ScLuSe4 [P4/nmm] (2:2 superlattice) was studied in HSE06, where its density of electronic states g(E) within roughly 0.4 eV on either side of the Fermi level equals 0.123 states/eV per atom.

AlCo2Ta [Fm-3m] was studied in LDA, where its density of electronic states g(E) within roughly 0.4 eV on either side of the Fermi level equals 0.875 states/eV per atom, its spin polarization ratio near the Fermi energy equals -4.58 % and its largest local magnetic moment (spin contribution) equals 0.525 μB. In the lab, AlCo2Ta (Fm-3m) shows an ordered moment of 0.75 μB (for Co).

Within HSE06, Ca3MgC [Pm-3m] is found to have a density of electronic states g(E) within roughly 0.4 eV on either side of the Fermi level of 0.693 states/eV per atom, a VRH shear modulus G of 17.24 GPa, a Young's modulus E in the Hill approximation of 44.95 GPa, an elastic stiffness constant C11 of 80.28 GPa, an elastic stiffness constant C12 of 17.03 GPa and an elastic stiffness constant C44 of 11.21 GPa.

Within LDA, SnCu3 [P6_3/mmc] is found to have a density of electronic states g(E) within roughly 0.4 eV on either side of the Fermi level of 0.267 states/eV per atom.

Cd2NaKSb2 [P-3m1] was studied in WC, where its density of electronic states g(E) within roughly 0.4 eV on either side of the Fermi level equals 0.144 states/eV per atom.

Within PBEsol+D3, BaCa2Mg [P4mm] is found to have a density of electronic states g(E) within roughly 0.4 eV on either side of the Fermi level of 1.153 states/eV per atom.

PdV5 [P4/mmm] was studied in AM05, where its density of electronic states g(E) within roughly 0.4 eV on either side of the Fermi level equals 1.181 states/eV per atom.

Lu4Sb2BiAs [R-3m] (1:1 superlattice) was studied in PBEsol, where its density of electronic states g(E) within roughly 0.4 eV on either side of the Fermi level equals 0.184 states/eV per atom.